Within DFT-r2SCAN, RbO2 (I4/mmm) is found to have a density of states within about 0.2 eV of the Fermi level of 1.909 states/eV per atom and a mean Fermi velocity of 1.018 10⁵ m/s. SnAl2C2 (P-3m1) was studied in DFT-PBEsol, where its density of states within about 0.2 eV of the Fermi level equals 0.232 states/eV per atom. Within RPBE, hexagonal titanium diboride (-4.5% (0001) biaxial strain, out-of-plane dimension fixed) is found to have a density of states within about 0.2 eV of the Fermi level of 0.117 states/eV per atom, a Drude plasma energy (mean over directions) of 3.979 eV, a Drude plasma energy (in the basal plane) of 4.014 eV, a Drude plasma energy (along c) of 3.910 eV, a resistivity times mean free path, ρλ (mean over directions) of 21.49 10⁻¹⁶ Ω m² and a resistivity times mean free path, ρλ (in the basal plane) of 20.73 10⁻¹⁶ Ω m². Within DFT-PBEsol, TaSiGe2 (R-3m) is found to have a density of states within about 0.2 eV of the Fermi level of 0.423 states/eV per atom, a mean Fermi velocity of 5.995 10⁵ m/s, a shear modulus (Hill average) of 52.24 GPa, a Young's modulus (Hill average) of 136.1 GPa, an elastic constant C11 of 156.8 GPa and an elastic constant C12 of 60.60 GPa. rock-salt hafnium nitride (Fm-3m) ([110] axis strained uniaxially by -0.8%) was studied in DFT-PBEsol, where its density of states within about 0.2 eV of the Fermi level equals 0.298 states/eV per atom, its mean Fermi velocity equals 11.03 10⁵ m/s, its Drude plasma energy (mean over directions) equals 9.309 eV, its resistivity times mean free path, ρλ (mean over directions) equals 6.512 10⁻¹⁶ Ω m², its energy relative to the unstrained cell equals 0.869 meV/atom and its uniaxial stress, positive in tension equals -3.111 GPa. Experimentally, HfN (Fm-3m) has a plasma energy of 8.01 eV (film, 295 K, Drude-Lorentz fit to published optical spectra). Within DFT (LDA), IrSe2 (iridium diselenide) (P4_2/mnm) is found to have a density of states within about 0.2 eV of the Fermi level of 1.106 states/eV per atom. SiTiC (Cmmm) was studied in DFT-PBEsol, where its density of states within about 0.2 eV of the Fermi level equals 0.527 states/eV per atom, its shear modulus (Hill average) equals 38.72 GPa, its Young's modulus (Hill average) equals 108.4 GPa, its Drude plasma energy (mean over directions) equals 5.121 eV, its resistivity times mean free path, ρλ (mean over directions) equals 9.116 10⁻¹⁶ Ω m² and its Poisson's ratio (Hill average) equals 0.400. Within DFT-r2SCAN, L12 MgAg3 (-2.4% (001) biaxial strain, out-of-plane dimension fixed) is found to have a density of states within about 0.2 eV of the Fermi level of 0.260 states/eV per atom, a mean Fermi velocity of 13.12 10⁵ m/s, a Drude plasma energy (mean over directions) of 9.003 eV, a Drude plasma energy (in the basal plane) of 8.942 eV, a Drude plasma energy (along c) of 9.122 eV and a resistivity times mean free path, ρλ (mean over directions) of 8.537 10⁻¹⁶ Ω m². intermetallic TaNb (P4/nmm) (in the TaMo lattice) was studied in DFT (LDA), where its density of states within about 0.2 eV of the Fermi level equals 1.255 states/eV per atom and its mean Fermi velocity equals 5.465 10⁵ m/s. L21 TiNi2Sn was studied in r²SCAN+rVV10, where its density of states within about 0.2 eV of the Fermi level equals 0.602 states/eV per atom and its mean Fermi velocity equals 3.387 10⁵ m/s. the hafnium titanium nitride HfTi3N4 (P4/mmm) was studied in PBE+SOC, where its density of states within about 0.2 eV of the Fermi level equals 0.407 states/eV per atom. TiN (titanium nitride) was studied in DFT-PBEsol, where its density of states within about 0.2 eV of the Fermi level equals 0.401 states/eV per atom, its mean Fermi velocity equals 7.356 10⁵ m/s, its Drude plasma energy (mean over directions) equals 7.913 eV and its resistivity times mean free path, ρλ (mean over directions) equals 5.957 10⁻¹⁶ Ω m². Measurements on TiN (Fm-3m) find a plasma energy of 7 eV. intermetallic NbRuRhCu (P4mm) (in the NbRuRhAl lattice) was studied in r²SCAN+D3(BJ), where its density of states within about 0.2 eV of the Fermi level equals 0.552 states/eV per atom and its mean Fermi velocity equals 3.916 10⁵ m/s. intermetallic TaMo3 (P4/mmm) was studied in DFT-PBE, where its density of states within about 0.2 eV of the Fermi level equals 0.492 states/eV per atom and its mean Fermi velocity equals 6.898 10⁵ m/s. the vanadium tantalum niobium carbide VTaNb2C4 (I-4m2) (in the HfTaNb2C4 lattice) was studied in DFT-r2SCAN, where its density of states within about 0.2 eV of the Fermi level equals 0.476 states/eV per atom. the niobium titanium carbide Nb2TiC3 (Immm) was studied in DFT-PBEsol, where its density of states within about 0.2 eV of the Fermi level equals 0.328 states/eV per atom, its shear modulus (Hill average) equals 215.1 GPa, its Young's modulus (Hill average) equals 522.1 GPa, its Poisson's ratio (Hill average) equals 0.213, its longitudinal speed of sound in a polycrystal equals 9.182 km/s and its transverse speed of sound in a polycrystal equals 5.542 km/s. D022 tantalum trialuminide (-2.4% biaxial strain parallel to (110)) was studied in DFT-PBEsol, where its density of states within about 0.2 eV of the Fermi level equals 0.141 states/eV per atom, its Drude plasma energy (mean over directions) equals 1.890 eV, its resistivity times mean free path, ρλ (mean over directions) equals 54.26 10⁻¹⁶ Ω m², its energy relative to the unstrained cell equals 20.89 meV/atom and its mean in-plane stress, positive in tension equals -9.406 GPa. intermetallic NiCu (I4_1/amd) was studied in DFT-PBEsol (remark: doubtful), where its density of states within about 0.2 eV of the Fermi level equals 1.114 states/eV per atom. body-centered cubic rubidium (at a pressure of 4.5 GPa) was studied in PBE+SOC, where its density of states within about 0.2 eV of the Fermi level equals 0.937 states/eV per atom and its mean Fermi velocity equals 5.643 10⁵ m/s. bcc lithium was studied in DFT-r2SCAN, where its density of states within about 0.2 eV of the Fermi level equals 0.437 states/eV per atom, its mean Fermi velocity equals 9.311 10⁵ m/s, its Drude plasma energy (mean over directions) equals 6.963 eV and its resistivity times mean free path, ρλ (mean over directions) equals 9.662 10⁻¹⁶ Ω m². As measured, it has a plasma energy of 6.4 eV (by fitting optical data). fluorite-type lanthanum dihydride (Fm-3m) (at a pressure of 5 GPa) was studied in DFT-PBE, where its density of states within about 0.2 eV of the Fermi level equals 0.301 states/eV per atom and its mean Fermi velocity equals 5.305 10⁵ m/s. the tantalum ruthenium nitride TaRuN (P4/nmm) was studied in vdW-DF, where its density of states within about 0.2 eV of the Fermi level equals 0.666 states/eV per atom. intermetallic WNb (Pm-3m) (in the WMo lattice) was studied in DFT-PBEsol, where its density of states within about 0.2 eV of the Fermi level equals 0.506 states/eV per atom, its mean Fermi velocity equals 9.376 10⁵ m/s, its Drude plasma energy (mean over directions) equals 8.947 eV and its resistivity times mean free path, ρλ (mean over directions) equals 6.217 10⁻¹⁶ Ω m². Within DFT-PBEsol, CsCl-type SrCd is found to have a density of states within about 0.2 eV of the Fermi level of 0.684 states/eV per atom and a mean Fermi velocity of 5.798 10⁵ m/s. Within revTPSS, WSiC2 (P3m1) (in the WAlC2 lattice) is found to have a density of states within about 0.2 eV of the Fermi level of 0.339 states/eV per atom and a mean Fermi velocity of 3.774 10⁵ m/s. Within DFT-PBEsol, the lithium silver germanide LiAgGe (P6_3mc) (in the LiGaGe lattice) is found to have a density of states within about 0.2 eV of the Fermi level of 0.369 states/eV per atom, a Drude plasma energy (mean over directions) of 6.849 eV, a Drude plasma energy (in the basal plane) of 6.737 eV, a Drude plasma energy (along c) of 7.067 eV, a resistivity times mean free path, ρλ (mean over directions) of 9.559 10⁻¹⁶ Ω m² and a resistivity times mean free path, ρλ (in the basal plane) of 9.975 10⁻¹⁶ Ω m². Within WC, TaHfC2 (P4/mmm) is found to have a density of states within about 0.2 eV of the Fermi level of 0.268 states/eV per atom and a mean Fermi velocity of 7.974 10⁵ m/s. Within DFT-r2SCAN, HfTaCu2 (P-6m2) is found to have a density of states within about 0.2 eV of the Fermi level of 0.792 states/eV per atom, a mean Fermi velocity of 3.050 10⁵ m/s, a Drude plasma energy (mean over directions) of 4.555 eV, a Drude plasma energy (in the basal plane) of 4.677 eV, a Drude plasma energy (along c) of 4.301 eV and a resistivity times mean free path, ρλ (mean over directions) of 9.942 10⁻¹⁶ Ω m². Within DFT-PBEsol, intermetallic TiIrAl2 (I-4m2) is found to have a density of states within about 0.2 eV of the Fermi level of 0.460 states/eV per atom, a mean Fermi velocity of 4.396 10⁵ m/s, a shear modulus (Hill average) of 71.47 GPa, a Young's modulus (Hill average) of 188.8 GPa, an elastic constant C11 of 240.3 GPa and an elastic constant C12 of 145.0 GPa. the lithium copper antimonide Li2CuSb (P6_3/mmc) was studied in optB88-vdW, where its density of states within about 0.2 eV of the Fermi level equals 0.070 states/eV per atom. Within DFT-r2SCAN, intermetallic NaAg2 (Fd-3m) is found to have a density of states within about 0.2 eV of the Fermi level of 0.269 states/eV per atom, a Drude plasma energy (mean over directions) of 6.197 eV and a resistivity times mean free path, ρλ (mean over directions) of 13.49 10⁻¹⁶ Ω m². TaW2 (I4/mmm) was studied in DFT (LDA), where its density of states within about 0.2 eV of the Fermi level equals 0.367 states/eV per atom and its mean Fermi velocity equals 8.347 10⁵ m/s.